Computed values

- PbSi5N8 (#166): PET-OMat-S (machine-learned potential) volume per atom 9.6 A^3/atom
- InGa2P3 (indium gallium phosphide) (#8), +0.75% uniaxial deformation along [100]: PET-MAD-S 1.6 (machine-learned potential) volume per atom 22.1 A^3/atom
- Pb2TiSnO6 (lead titanium tin oxide) (#25): SevenNet-0 (machine-learned potential) volume per atom 13.8 A^3/atom
- ordered PbTe0.5Se2.5 (#15): DFT (PBEsol) volume per atom 28.1 A^3/atom
- InSbNi2O6 (R3): MACE-MPA-0 (machine-learned potential) volume per atom 11.4 A^3/atom
- WN (tungsten nitride) (#186), -1.2% biaxial strain parallel to (0001): PET-MAD-S 1.6 (machine-learned potential) volume per atom 11.7 A^3/atom; vs lab value: unstrained WN (P-6m2): volume 10.23 Å³/atom (diffraction)
- BaSrZrTiO6 (Pmm2), +1.5% biaxial strain in the (001) plane: rigid-ion Morse (force field) (remark: doubtful) volume per atom 13.9 A^3/atom
- SnGeSi2O8 (Pm), -2% biaxial strain in the (010) plane: DFT (PBE) volume per atom 9.3 A^3/atom
- Be4CdS5 (beryllium cadmium sulfide) (#119): SevenNet-0 (machine-learned potential) volume per atom 16.4 A^3/atom
- TiNbN2 (titanium niobium nitride) (#123), -0.8% uniaxial deformation along [001]: MACE-MPA-0 (machine-learned potential) volume per atom 10.2 A^3/atom
- PdNiGeSi (P21/m), +4.5% biaxial strain in the (001) plane: CHGNet 0.3.0 (machine-learned potential) volume per atom 14.5 A^3/atom
- KAgBr2 (potassium silver bromide) (#164): PET-OMAD-S (machine-learned potential) volume per atom 28.1 A^3/atom